First-principles data

Task: estimate the r2SCAN result for ordered Cs0.5Rb0.5NaSe (P4mm).
Answer: lattice constant a 4.935 Å, lattice constant c 8.008 Å, density 3.596 g/cm³ and mean distance to the nearest neighbour 3.168 Å

Task: estimate the HSE06 result for Ba2Lu2O5 (Ima2).
Answer: lattice constant a 16.54 Å, lattice constant b 6.326 Å, lattice constant c 6.144 Å, density 7.280 g/cm³, mean distance to the nearest neighbour 2.251 Å and mean distance from Lu to its 4 nearest neighbours 2.153 Å

Q: What does r2SCAN give for Ba5Ga (P4/mmm)?
A: The lattice constant a is 4.226 Å, the lattice constant c is 18.39 Å, the density is 3.824 g/cm³, the mean distance to the nearest neighbour is 3.871 Å and the mean distance from Ga to its 8 nearest neighbours is 3.516 Å.

Q: What does r2SCAN give for ordered Ta1.5Nb0.5Rh2In (Amm2) (biaxially strained by +0.8% in the (010) plane)?
A: The lattice constant a is 4.489 Å, the lattice constant b is 4.421 Å, the lattice constant c is 17.18 Å, the density is 12.44 g/cm³, the mean distance to the nearest neighbour is 2.707 Å and the shortest distance from Nb to its first shell of neighbours is 2.671 Å.

Task: estimate the r2SCAN result for Zn3STe2 (P63mc).
Answer: lattice constant a 4.156 Å, lattice constant c 20.46 Å, density 5.245 g/cm³ and mean distance to the nearest neighbour 2.489 Å

Q: What does r2SCAN give for ScVO4 (P2/c) (uniaxially strained by -2.4% along [010])?
A: The lattice constant a is 4.771 Å, the lattice constant b is 5.123 Å, the lattice constant c is 4.981 Å, the density is 4.400 g/cm³, the mean distance to the nearest neighbour is 1.828 Å and the shortest distance from Sc to its first shell of neighbours is 2.118 Å.
Experiment gives unstrained ScVO4 (I41/amd) a density of 3600 kg/m³, or 3.6 g/cm³.

Task: estimate the r2SCAN result for KBiSe2 (R3m) (P = 3 GPa).
Answer: lattice constant a 4.160 Å, lattice constant c 22.95 Å, density 5.880 g/cm³ and mean distance to the nearest neighbour 2.996 Å

Q: What does r2SCAN give for Cd3BiClI2 (Pm)?
A: The lattice constant a is 7.278 Å, the lattice constant b is 4.861 Å, the lattice constant c is 7.779 Å, the density is 5.070 g/cm³, the mean distance to the nearest neighbour is 2.765 Å and the β of the conventional cell is 96.10 °.

Q: What does r2SCAN give for Ru3Rh2Pt (P3m1)?
A: The lattice constant a is 2.693 Å, the lattice constant c is 13.26 Å, the density is 14.03 g/cm³ and the mean distance to the nearest neighbour is 2.652 Å.

Q: What does HSE06 give for ordered Mg0.5Zn0.5SiSb1.5P0.5 (P1) (uniaxially strained by -1.6% along [001])?
A: The lattice constant a is 6.017 Å, the lattice constant b is 6.109 Å, the lattice constant c is 7.000 Å, the density is 4.312 g/cm³, the mean distance to the nearest neighbour is 2.433 Å and the shortest distance from Si to its first shell of neighbours is 2.265 Å.

Q: What does HSE06 give for Ruddlesden-Popper Ba2SnO4 (I4/mmm) (uniaxially strained by -1% along [001])?
A: The lattice constant a is 4.167 Å, the lattice constant c is 13.13 Å, the density is 6.662 g/cm³, the mean distance to the nearest neighbour is 2.217 Å, the shortest distance from O to its first shell of neighbours is 2.050 Å and the longest distance from O to its first shell of neighbours is 2.084 Å.
Experimentally, Ba2SnO4 (I4/mmm) has a density of 6.4 g/cm³ (nanostructure, experimental, nanocrystalline powder, hydrostatic in toluene). Experimentally, unstrained Ba2SnO4 (K2MgF4 type, I4/mmm) has a = 4.14, c = 13.295 Å.

Q: What does r2SCAN give for Sc2S3 (R-3)?
A: The lattice constant a is 6.424 Å, the lattice constant c is 18.26 Å, the density is 2.842 g/cm³, the mean distance to the nearest neighbour is 2.549 Å, the shortest distance from S to its first shell of neighbours is 2.541 Å and the longest distance from S to its first shell of neighbours is 2.641 Å.
In the lab, Sc2S3 (Sc2S3 type, orthorhombic, Fddd) shows a density of 2.89 g/cm³ (298 K).

Task: estimate the r2SCAN result for ZrCo2P2 (P-3m1) (uniaxially strained by +2% along [11-20]).
Answer: lattice constant a 3.645 Å, lattice constant c 6.013 Å, density 6.422 g/cm³, mean distance to the nearest neighbour 2.273 Å, shortest distance from Co to its first shell of neighbours 2.174 Å and longest distance from Co to its first shell of neighbours 2.189 Å

Task: estimate the r2SCAN result for MnCu (P4/mmm).
Answer: lattice constant a 2.630 Å, lattice constant c 3.740 Å, density 7.604 g/cm³ and mean distance to the nearest neighbour 2.630 Å

Task: estimate the r2SCAN result for Sr2RuZnO6 (C2/m).
Answer: lattice constant a 9.628 Å, lattice constant b 5.554 Å, lattice constant c 5.620 Å, density 5.944 g/cm³, mean distance to the nearest neighbour 2.050 Å and β of the conventional cell 125.5 °

Task: estimate the r2SCAN result for anti-CdCl2-type Y2C.
Answer: lattice constant a 3.618 Å, lattice constant c 18.39 Å, density 4.536 g/cm³, mean distance to the nearest neighbour 2.486 Å, shortest distance from C to its first shell of neighbours 2.486 Å and longest distance from C to its first shell of neighbours 2.486 Å
As measured, it has a = 3.616, c = 17.965 Å.

Q: What does r2SCAN+D3(BJ) give for beta-TiBr3 (P = 2 GPa)?
A: The lattice constant a is 6.349 Å, the lattice constant c is 5.823 Å, the density is 4.698 g/cm³, the mean distance to the nearest neighbour is 2.540 Å, the shortest distance from Br to its first shell of neighbours is 2.540 Å and the longest distance from Br to its first shell of neighbours is 2.540 Å.
Experimentally, TiBr3 (P63/mcm) at ambient pressure has a = 6.595, c = 6.095 Å (powder). Experimentally, TiBr3 (rhombohedral, R-3) at ambient pressure has a density of 4.24 g/cm³ (X-ray diffraction).

Q: What does PBEsol give for K2NaRhF6 (Fm-3m)?
A: The lattice constant a is 8.346 Å, the density is 3.635 g/cm³ and the mean distance to the nearest neighbour is 2.191 Å.
Experiment gives it a = 8.362 Å (elpasolite, powder) and a density of 3.57 g/cm³ (elpasolite, powder).

Q: What does r2SCAN give for Rb2AuCuSe2 (C2/m)?
A: The lattice constant a is 15.28 Å, the lattice constant b is 5.126 Å, the lattice constant c is 5.261 Å, the density is 4.750 g/cm³, the mean distance to the nearest neighbour is 2.706 Å and the β of the conventional cell is 91.11 °.

Q: What does r2SCAN give for ordered YSc0.5In0.5N2 (P4/mmm) (biaxially strained by -0.5% in the (001) plane)?
A: The lattice constant a is 4.744 Å, the lattice constant c is 4.759 Å, the density is 6.101 g/cm³, the mean distance to the nearest neighbour is 2.372 Å, the shortest distance from Y to its first shell of neighbours is 2.372 Å and the longest distance from Y to its first shell of neighbours is 2.380 Å.

Q: What does r2SCAN+D3(BJ) give for orthorhombic SiSe2 (Ibam)?
A: The lattice constant a is 5.949 Å, the lattice constant c is 5.840 Å, the density is 3.682 g/cm³, the mean distance to the nearest neighbour is 2.281 Å, the shortest distance from Si to its first shell of neighbours is 2.281 Å and the longest distance from Si to its first shell of neighbours is 2.281 Å.
Experiment gives SiSe2 (Ibam) a = 5.998 Å (structure determination, on the paper's own axes) and a density of 3.65 g/cm³.

Task: estimate the r2SCAN result for Cd3Ag (Cmmm).
Answer: lattice constant a 6.064 Å, lattice constant b 8.361 Å, lattice constant c 3.151 Å, density 9.253 g/cm³ and mean distance to the nearest neighbour 3.025 Å

Task: estimate the HSE06 result for Ge5SSeTe3 (Cm) (+2% biaxial strain in the (001) plane).
Answer: lattice constant a 7.751 Å, lattice constant b 4.140 Å, lattice constant c 16.34 Å, density 5.459 g/cm³, mean distance to the nearest neighbour 2.642 Å and shortest distance from Te to its first shell of neighbours 2.782 Å

Q: What does r2SCAN give for Mg2Cu3S4Te (R3m) (-1.5% uniaxial strain along [0001])?
A: The lattice constant a is 3.857 Å, the lattice constant c is 48.45 Å, the density is 3.951 g/cm³, the mean distance to the nearest neighbour is 2.332 Å, the shortest distance from Te to its first shell of neighbours is 2.722 Å and the longest distance from Te to its first shell of neighbours is 2.841 Å.